Computed values

With optB88-vdW, we obtain for Hg2GeSiAs4 (I-4) (+2% uniaxial strain along [001]) a volume per atom of 25.8 Å3/atom. Calculations on Pb2SeTe (P-3m1) with MACE-MPA-0 (machine-learned potential) yield a volume per atom of 40.9 Å3/atom. Calculations on Ca2Y2AgAuSe2Te4 (Amm2) with DFT-PBEsol yield a volume per atom of 26.2 Å3/atom. Calculations on TiNb5N6 (P-62m) with DFT-PBEsol yield a volume per atom of 10.3 Å3/atom. Calculations on AuNa2Ag (I-4m2) with DFT (r2SCAN) yield a volume per atom of 20.1 Å3/atom. Calculations on rutile PbO2 (+0.75% [100] uniaxial strain) with hybrid DFT (HSE06) yield a volume per atom of 13.9 Å3/atom. Experimentally, unstrained PbO2 (P42/mnm) has a volume of 13.87 Å³/atom (diffraction). With DFT (LDA), we obtain for TaAu2 (I4/mmm) a volume per atom of 16.6 Å3/atom. Calculations on Ag2ZnSiS4 (Pmn21) (+1% biaxial strain in the (001) plane) with DFT-PBEsol yield a volume per atom of 20.4 Å3/atom. With PET-MAD-S 1.6+D3(BJ) (machine-learned potential), we obtain for TeAsCl (P3m1) a volume per atom of 26.7 Å3/atom. With DFT (r2SCAN), we obtain for YScSe2O6F2 (Pm) a volume per atom of 15.5 Å3/atom. Calculations on MgTlAlSeTe3 (P1) with TM yield a volume per atom of 31.6 Å3/atom. With PET-OMAD-S (machine-learned potential), we obtain for NaTlAu2Te2 (P-3m1) a volume per atom of 27.4 Å3/atom. Calculations on InFeB2O6 (R-3) (-2% [11-20] uniaxial strain) with MACE-MPA-0 (machine-learned potential) (remark: not the ground state) yield a volume per atom of 10.0 Å3/atom. With hybrid DFT (HSE06), we obtain for HfPdGa2 (P4/mmm) a volume per atom of 16.6 Å3/atom. Calculations on Hg2IrCu3 (R-3m) with r2SCAN+rVV10 yield a volume per atom of 15.0 Å3/atom. Calculations on ordered CdS0.8Te0.2 (R3m) with DFT-PBEsol yield a volume per atom of 26.4 Å3/atom. With hybrid DFT (HSE06), we obtain for ordered CdSe0.2Te0.8 (R3m) (-3% (0001) biaxial strain) a volume per atom of 32.8 Å3/atom. With MACE-MPA-0 (machine-learned potential), we obtain for TaVGe2Si2 (C2/m) a volume per atom of 14.7 Å3/atom. Calculations on CuAuZnSiSe4 (I-4) with DFT (r2SCAN) yield a volume per atom of 22.5 Å3/atom. With PET-OMat-S (machine-learned potential), we obtain for Pd2AuCu2 (C2/m) a volume per atom of 14.5 Å3/atom. With HSE06+D3(BJ), we obtain for SnBiTe3 (R-3) a volume per atom of 33.0 Å3/atom. With PET-OMat-S (machine-learned potential), we obtain for ordered Si0.875Sn0.125 (I-42m) a volume per atom of 22.0 Å3/atom. Calculations on ordered AlP0.25As0.75 (Pm) with DFT (r2SCAN) yield a volume per atom of 22.2 Å3/atom. Calculations on FeMn3B2 (Fmm2) with DFT (r2SCAN) yield a volume per atom of 8.5 Å3/atom. Calculations on ordered HgSn0.5Si0.5As2 (I-4) (+1% (001) biaxial strain) with r2SCAN+rVV10 yield a volume per atom of 26.1 Å3/atom. With WC, we obtain for Hf2GaSb3 (P-4m2) (at p = 6 GPa) a volume per atom of 20.6 Å3/atom. Calculations on MoSi2-type Au2Al (I4/mmm) (+0.8% [110] uniaxial strain) with r2SCAN+D3(BJ)-ATM yield a volume per atom of 16.3 Å3/atom. Calculations on CaCdSi (Cmcm) with DFT (r2SCAN) yield a volume per atom of 23.5 Å3/atom. Calculations on CaYPd4Zn2 (P-6m2) with TM yield a volume per atom of 18.4 Å3/atom. With PBEsol+D3, we obtain for MgGaAlSe3Te (P1) a volume per atom of 26.0 Å3/atom. With PET-MAD-S 1.6 (machine-learned potential), we obtain for In5GaP6 (P3m1) a volume per atom of 24.8 Å3/atom. With r2SCANh, we obtain for PbS2 (I4/mcm) (+3.6% [100] uniaxial strain) a volume per atom of 23.9 Å3/atom.